DFT results

* WAlB (Cmcm): r2SCAN formation energy -0.33 eV/atom
* Rb2Y3BO4N2 (#194): r2SCAN formation energy -2.49 eV/atom
* TaW2Mo intermetallic (#1): r2SCAN formation energy -0.12 eV/atom
* Cs7CuSn8I8O48 (P3): r²SCANh formation energy -1.06 eV/atom
* Hf4AsN4Te (#13): r2SCAN formation energy -1.58 eV/atom
* hafnium tantalum nitride Hf4TaN5 (#139): r2SCAN formation energy -1.73 eV/atom
* SiS2 (Pn-3m): HSE06 formation energy -0.72 eV/atom [observed: SiS2 (Ibam): formation enthalpy -250.6 kJ/mol (298 K)]
* La3Bi5O8I8 (#99): r²SCAN+rVV10 formation energy -1.84 eV/atom
* NaLiSc2Te4 (R-3m): r²SCAN+rVV10 formation energy -1.39 eV/atom
* CsAgHg2Si2Te6 (#2): r²SCAN+rVV10 formation energy -0.29 eV/atom
* RuP4O11 (#14): r²SCAN+rVV10 formation energy -1.98 eV/atom
* Na2Si2O5 (#82): r2SCAN formation energy -2.67 eV/atom [observed: Na2Si2O5 (phase not stated): formation enthalpy -2410 kJ/mol (298 K)]
* NaSi2P3 (#15): r2SCAN formation energy -0.37 eV/atom
* Ti6Nb2N8Te (Cmmm): r2SCAN formation energy -1.57 eV/atom
* barium strontium sulfide BaSrS2 (#166): r²SCAN+rVV10 formation energy -2.46 eV/atom
* antifluorite Rb2O (Fm-3m): r²SCAN+rVV10 formation energy -1.12 eV/atom [observed: formation enthalpy -78.9 kcal/mol (marked doubtful in source)]
* Hf12HgTl2Pb4B6Bi3 (#187): r²SCAN+rVV10 formation energy -0.50 eV/atom
* CsInSbTe (P-1): r²SCAN+rVV10 formation energy -0.68 eV/atom
* cesium scandium telluride Cs2Sc6Te9 (#189): r²SCAN+rVV10 formation energy -1.45 eV/atom
* Cu2Si3O7 (Cmc21): r²SCAN+U+rVV10 formation energy -2.38 eV/atom
* AlPS4 (#112): r²SCAN+rVV10 formation energy -0.69 eV/atom
* NiTiO3 (R3c): r²SCAN+U formation energy -2.47 eV/atom [observed: NiTiO3 (R-3): formation enthalpy -1202.4 kJ/mol (298 K)]
* α-quartz SiO2: r²SCAN+U formation energy -3.12 eV/atom [observed: formation enthalpy -217 kcal/mol (α-quartz)]
* thorium zirconium nitride ThZr2N (#65): r2SCAN formation energy -0.96 eV/atom
* sodium molybdenum oxide Na2MoO4 (#2): r2SCAN formation energy -2.20 eV/atom [observed: Na2MoO4 (Fd-3m): formation enthalpy -1466 kJ/mol (powder, 298.15 K, solution calorimetry in NaOH solution)]
* cadmium beryllium telluride CdBe4Te5 (#82): r²SCAN+rVV10 formation energy -0.45 eV/atom
* lanthanum cobalt germanide LaCoGe2 (#63): r2SCAN formation energy -0.66 eV/atom
* LiGeSiN3 (#9): r2SCAN formation energy -0.87 eV/atom
* magnesium scandium hafnium telluride MgSc2HfTe6 (#141): r²SCAN+rVV10 formation energy -1.18 eV/atom
* LiGa2PN4 (I-4): HSE06 formation energy -0.66 eV/atom
* NaSbO3 (#12), treated as non-magnetic: r2SCAN formation energy -1.76 eV/atom
* Hg3Si4O8 (#166): HSE06 formation energy -2.30 eV/atom